First-principles data

Formula & Symmetry & Case & Method & Remark & Result & expt. \\
\hline
hexagonal CuFeLu$_{2}$O$_{5}$ & #187 & - & r²SCAN+U & - & formation energy from the elements -2.75 eV/atom & - \\
hexagonal SeV & #194 & - & HSE06+D3 & - & magnetization M 0.00 μ_B/atom & - \\
orthorhombic CoCrP$_{3}$PdSr & #36 & - & r2SCAN meta-GGA & - & magnetization M 0.42 μ_B/atom & - \\
triclinic PtS$_{6}$SbV & #2 & - & r²SCAN+rVV10 & - & largest atomic magnetic moment 1.64 Bohr magnetons; magnetic polarization J 0.00 T; magnetic energy difference ΔE = E$_{other}$ − E$_{FM}$ (lowest-energy other order) -17 meV per magnetic atom & - \\
LuCr2Mo5O12 & P1 & - & r²SCAN+U & the magnetic order is undecided & magnetization M 0.15 μ_B/atom & - \\
monoclinic N$_{26}$Sc$_{9}$Ti$_{13}$ & #12 & - & r2SCAN meta-GGA & - & modulus of rigidity (G) 152 GPa; E 367 GPa & - \\
triclinic NaO$_{5}$SmU & #2 & - & r2SCAN meta-GGA & 4f moments left out & magnetization M 0.00 μ_B/atom & - \\
rhombohedral La$_{2}$RhSe & #166 & - & r2SCAN meta-GGA & - & magnetization M 0.00 μ_B/atom & - \\
monoclinic F$_{4}$ORhV & #9 & - & r²SCAN+U & the magnetic order is undecided & largest atomic magnetic moment 1.54 Bohr magnetons; magnetic polarization J 0.29 T; abs((N_↑ − N_↓)/(N_↑ + N_↓)) at E$_{F}$ 64 %; magnetic energy difference ΔE = E$_{other}$ − E$_{FM}$ (lowest-energy other order) 0.0 meV per magnetic atom & - \\
Th2Co3P2N2 & I4mm & - & r²SCAN+rVV10 & - & mass density 9.70 g/cm^3; cohesive energy (E$_{coh}$) 6.04 eV/atom; electronic DOS g(E$_{F}$) 0.427 per eV per atom & - \\
CrNbN & P4/nmm & - & r2SCAN meta-GGA & - & mean atomic volume 11.3 Å³ per atom & volume = 11.36 Å³/atom (diffraction) \\
dry ice (CO$_{2}$) & - & - & the RPA on formation and cohesion (on r²SCAN's orbitals) & - & formation energy in the random phase approximation -1.39 eV/atom; RPA cohesive energy 5.39 eV/atom & - \\
orthorhombic ScSi$_{4}$V & #38 & - & r2SCAN meta-GGA & - & bulk modulus K 118 GPa & - \\
(11-20) rhombohedral C$_{2}$Pm$_{3}$Sc$_{3}$Tl$_{2}$ surface & #166 & - & r2SCAN meta-GGA & - & workfunction 2.33 eV & - \\
NiPd8B & C2/m & double counting: fixed, bands: pbesol, kelvin: 600 & PBEsol+DMFT at 600 K with a fixed double counting & - & relative DMFT spectral weight of the magnetic ions at the poorer gap edge (taken as 0 for no gap or a gap set by a wide band) 0.00 % & - \\
NiAs-type MgSe & - & - & r²SCAN+rVV10 & - & computed energy band gap 0.82 eV & MgSe (zinc blende, F-43m): band gap = 4.05 eV (300 K) \\
ScHfFe6 & P-6m2 & - & r2SCAN meta-GGA & - & bulk modulus K 143 GPa & - \\
(102) orthorhombic AsFe$_{2}$ surface & #38 & - & r2SCAN meta-GGA & - & surface energy per unit area 0.72 J m⁻² & - \\
hexagonal GeSc$_{2}$Sn & #194 & - & r2SCAN meta-GGA & - & mean atomic volume 23.9 Å³ per atom & - \\
(100) monoclinic BeLi$_{5}$Mn$_{2}$N$_{3}$S surface & #7 & - & r2SCAN meta-GGA & may be polar & surface energy per unit area 0.88 J m⁻² & - \\
monoclinic CaO$_{6}$V$_{2}$ & #12 & - & r²SCAN+rVV10 & - & modulus of rigidity (G) 27 GPa; E 64 GPa & - \\
monoclinic N$_{2}$SiYb & #14 & - & r2SCAN meta-GGA & - & formation energy from the elements -1.38 eV/atom & - \\
orthorhombic Ag$_{4}$Ca$_{3}$Si$_{3}$ & #26 & - & r2SCAN meta-GGA & - & mean atomic volume 21.6 Å³ per atom & - \\
tetragonal GePd$_{3}$ & #140 & - & r2SCAN meta-GGA & - & formation energy from the elements -0.42 eV/atom & - \\
(100) orthorhombic CaPb$_{2}$Po$_{2}$SnTe$_{2}$ surface & #47 & - & r²SCAN+rVV10 & - & surface energy per unit area 0.37 J m⁻² & - \\
monoclinic InO$_{4}$V & #12 & - & DD-RSH-CAM with spin-orbit coupling & - & computed DD-RSH-CAM minimum direct gap minus fundamental gap 0.17 eV & - \\
tetragonal IrLa$_{2}$MnN$_{4}$ & #139 & - & r2SCAN meta-GGA & - & mean atomic volume 13.8 Å³ per atom & - \\
triclinic AgAsGa$_{2}$ & #1 & - & r²SCAN+rVV10 & - & mean atomic volume 20.0 Å³ per atom & - \\
orthorhombic MoO$_{5}$Sr$_{2}$ & #62 & - & r2SCAN meta-GGA & - & mean atomic volume 13.6 Å³ per atom & - \\
cubic Li$_{6}$MnN$_{4}$ & #215 & - & r2SCAN meta-GGA & - & bulk modulus K 71 GPa & - \\
Ca2NiZn2P3 & P63/mmc & - & r2SCAN meta-GGA & - & modulus of rigidity (G) 50 GPa; E 124 GPa & - \\
Cu(SCN)2 & P-1 & (10-1) surface & r²SCAN+rVV10 & - & surface energy per unit area 0.19 J m⁻² & - \\